Crystal, Space group, System, Method, Remark, Highest zone-center phonon frequency [cm-1], experimental value
monoclinic Ta2P3, C2/m, -, PET-OMat-S (machine-learned potential), without LO-TO splitting, 423, -
L-LiTa3O8, -, -, r2SCAN, without LO-TO splitting, 925, -
GaBPAs, Pmm2, -, PET-MAD-S 1.6 (machine-learned potential), without LO-TO splitting, 648, -
Cu2Sb2O2SSe, P4mm, -, MACE-MPA-0+D3(BJ) (machine-learned potential), without LO-TO splitting, 375, -
trigonal Hg6SSeTe4, P3m1, -, MACE-MPA-0 (machine-learned potential), without LO-TO splitting, 224, -
monoclinic C2H6N4Se2, P21/c, -, rVV10, without LO-TO splitting, 3265, -
rhombohedral DyCsSe2, R-3m, -, MACE-MPA-0 (machine-learned potential), without LO-TO splitting, 174, -
cubic Laves phase ZrCo2, -, -, PBEsol, without LO-TO splitting, 313, -
Co6TiSi4, P-6m2, -, PET-OMat-S (machine-learned potential), without LO-TO splitting, 452, -
α-cristobalite GeO2, -, -, PET-OMat-S (machine-learned potential), without LO-TO splitting, 889, "GeO2 (rutile, P42/mnm): highest zone-centre phonon 870 cm⁻¹ (B2g Raman)"
trigonal ordered In0.75Ga0.25N, P3m1, -, r2SCAN, without LO-TO splitting, 669, -
tetragonal PtCo3Al4, P4/mmm, -, PET-OMat-S (machine-learned potential), without LO-TO splitting, 382, -
C26H26Br2N2Te3, P-1, -, r2SCAN+D3(BJ), without LO-TO splitting, 3183, -
wurtzite CdO, -, under uniaxial strain of +1% in the [11-20] direction, PBEsol, without LO-TO splitting, 427, "unstrained CdO (rocksalt, Fm-3m): highest zone-centre phonon 262 cm⁻¹ (infrared measurements)"
hexagonal SrTl2P2, P63/mmc, -, PBEsol, without LO-TO splitting, 243, -
orthorhombic Y4SiGeS2, Cmmm, -, PET-OMat-S (machine-learned potential), without LO-TO splitting, 294, -
monoclinic Ca2Ru3O8, C2/m, -, MACE-MPA-0 (machine-learned potential), without LO-TO splitting, 625, -
orthorhombic Ti2Ta2CoAl7, Imm2, -, PET-OMat-S (machine-learned potential), without LO-TO splitting, 374, -
hexagonal V3HgN2, P63/mmc, -, SevenNet-0 (machine-learned potential), without LO-TO splitting, 500, -
Ag2MnSiSSe3, Cm, -, r2SCAN, without LO-TO splitting, 464, -
rhombohedral AgF2H, R-3m, -, r2SCAN, without LO-TO splitting, 1449, -
tetragonal Sr3HfFe2O9, P4/mmm, -, SevenNet-l3i5 (machine-learned potential), without LO-TO splitting, 645, -
InAl4P4Sb, Imm2, -, GFN1-xTB (tight binding), without LO-TO splitting, 414, -
tetragonal Ca3Sc2O6, I4/mmm, -, rigid-ion Morse (force field), without LO-TO splitting, 844, -